DFT results

Within PBE, a neutral C vacancy in Ge3Si2C (Imm2) (30-atom cell, from the pure elements) (remark: doubtful: it includes the strain energy of another functional's geometry) is found to have a defect formation enthalpy ΔHf of -0.7 eV.
NbWSe3Te (P3m1, no. 156) was studied in r2SCAN+rVV10 (remark: doubtful: the average over energy may be far from the value at the Fermi level itself, and can even change the other way), where its density of states N(E) averaged over approximately EF ± 0.4 eV equals 0.453 states/eV per atom.
Experimentally, NiMnSb (F-43m) has an ordered moment of 3.79 μB (for Mn, 15 K, polarized neutron scattering). half-Heusler NiMnSb (F-43m, no. 216) was studied in LAK, where its density of states N(E) averaged over approximately EF ± 0.4 eV equals 0.324 states/eV per atom, its DOS spin polarization near EF equals 49.07 % and its largest local magnetic moment (spin contribution) equals 4.022 μB.
Within PBEsol, TiMoN2 (10-10) (P-3m1, no. 164) (film thickness 9.8 Å) is found to have a surface energy γ of 2.2 J m-2.
Within SevenNet-0 (machine-learned potential), a neutral Fe vacancy in L12 Pt3Fe (Pm-3m) (32-atom cell, Fe-rich) is found to have a defect formation enthalpy ΔHf of 1.2 eV.
Within PBE, the (010) surface of CoFe (Cmmm) (4.0 Å film) (remark: doubtful) is found to have a density of states N(E) averaged over approximately EF ± 0.2 eV of 0.768 states/eV per atom.
Within PBE, N substituting for O in NbO (Pm-3m) (1 in 12) (remark: doubtful: it includes the strain energy of another functional's geometry) is found to have an energy of substitution of 1.8 eV.
Within rev-vdW-DF2, a two-dimensional crystal of MoSeTe (P63mc, no. 186) (1 monolayer) (remark: doubtful) is found to have an IP of 5.0 eV.
In2GaAs3 (100) (I-4m2, no. 119) (film thickness 6.2 Å) was studied in rev-vdW-DF2 (remark: doubtful: it includes the strain energy of another functional's geometry), where its surface energy γ equals 0.6 J m-2.
The (100) face of cementite (triiron carbide) (Pnma, no. 62) (film thickness 12.5 Å) was studied in PBE, where its mean nearest-neighbor separation equals 1.966 Å, its slab thickness between the outermost nuclei equals 11.75 Å and its min. internuclear distance equals 1.838 Å.
WTiO4 (001) (P21/c, no. 14) (film thickness 7.4 Å) was studied in PET-OMat-S (machine-learned potential), where its surface energy γ equals 1.3 J m-2.
Within LDA, Zn2SnGeN4 (Pc, no. 7) is found to have a theoretical largest gap near EF of 0.796 eV and a theoretical HOMO-LUMO energy gap ΔEHL of 0.796 eV.
Heusler NbRu2Al (110) (film thickness 6.6 Å) was studied in PBE, where its work function equals 4.5 eV.
TaGeSi (0001) (P3212, no. 153) (film thickness 8.9 Å) was studied in PBEsol, where its surface energy γ equals 2.3 J m-2.
Within PBEsol, Ge substituting for Al in NiCuAl (P3m1) (25% Ge) is found to have a unit-cell edge length a of 2.656 Å, a cell parameter along the c axis of 5.974 Å, an average bond length at the dopant site (12 nearest neighbors) of 2.592 Å and a change in cell volume per atom of 0.440 %.
Pt2SSe3 (010) (Cm, no. 8) (film thickness 7.4 Å) was studied in revPBE, where its density of states N(E) averaged over approximately EF ± 0.2 eV equals 0.605 states/eV per atom.
Within PBEsol, the (110) surface of Ta (Im-3m) (11.6 Å film) is found to have a density of states N(E) averaged over approximately EF ± 0.2 eV of 1.330 states/eV per atom.
Experiment gives AgCl (Fm-3m) an electron affinity of 3 eV. Within HSE06@PBE, rock-salt silver monochloride (001) (Fm-3m, no. 225) (film thickness 10.9 Å) is found to have an EA of 4.1 eV.
Within r2SCAN, Na3Ag2Cl5 (010) (Immm, no. 71) (film thickness 11.0 Å) is found to have a theoretical min. direct gap of 2.778 eV.
CdHgZnTe3 (Imm2, no. 44) was studied in MACE-MPA-0 (machine-learned potential), where its enthalpy of formation equals -0.4 eV per atom.
Within PBE, Hf2ZrTiO8 (Pm, no. 6) (remark: doubtful: it includes the strain energy of another functional's geometry) is found to have an enthalpy of formation of -3.4 eV per atom.
Within MACE-MPA-0 (machine-learned potential), the (11-20) surface of ZnSnN2 (P-6m2) (7.3 Å film) is found to have a surface energy γ of 1.0 J m-2.
A sheet of Hf2TaS2Se4 (Cm) (2 layers) was studied in PBE+D3(BJ), where its mean nearest-neighbor separation equals 2.570 Å, its separation of the outermost nuclei along the surface normal equals 9.343 Å and its average spacing between adjacent layers equals 6.046 Å.
molybdenum hemicarbide (Pbcn, no. 60) was studied in MACE-MPA-0 (machine-learned potential), where its mean atomic volume equals 12 A^3/atom.
Ga3AsSb2 (010) (Imm2, no. 44) (film thickness 12.9 Å) was studied in PBE, where its EA equals 4.2 eV.
B2Al2P3Sb (Amm2) was studied in PET-OMAD-S+D3(BJ) (machine-learned potential), where its mean atomic volume equals 17 A^3/atom.
titanium orthosilicate (100) (Cmmm, no. 65) (film thickness 12.6 Å) was studied in PBE, where its IP equals 7.6 eV.
Within PBE, La substituting for Y in YNi2B2C (I4/mmm) (1 in 5) (remark: doubtful: it includes the strain energy of another functional's geometry) is found to have an energy of substitution of 0.9 eV.
Within BLYP, a sheet of TiSnS2Se2 (Pm) (1 layer) is found to have a work function of 5.5 eV.
Within PBEsol, the (100) surface of K4IrO4 (I4/m) (11.7 Å film) is found to have a mean nearest-neighbor separation of 2.226 Å, a slab thickness between the outermost nuclei of 11.77 Å and a min. internuclear distance of 1.900 Å.
In experiments on Al3GaO6 (alloy, R-3c), the band gap is 7.88 eV (film, XPS energy-loss onset). Within PBEsol0, the Ge_Ga defect in Al3GaO6 (Cm, no. 8) (on 1 of 4 sublattice sites) is found to have a theoretical largest gap near EF of 3.246 eV, a theoretical HOMO-LUMO energy gap ΔEHL of 1.716 eV, a net μ_spin per cell of 1 μB and a largest local magnetic moment (spin contribution) of 0.214 μB.
SnGeSiN4 (Cc, no. 9) was studied in PBEsol, where its unit-cell edge length a equals 6.890 Å, its cell length b equals 9.929 Å and its cell parameter along the c axis equals 5.954 Å.